Simulation summary

SOGGA run on Fe8Pt (space group I4/mmm), spins ferromagnetic finished: total magnetic moment per atom = 2.36 μB per atom
LDA run on FeB-type MnB (space group Pnma) finished: total magnetic moment per atom = 0.85 μB per atom [measured: saturation moment per atom 0.9182 μB (powder, magnetometry)]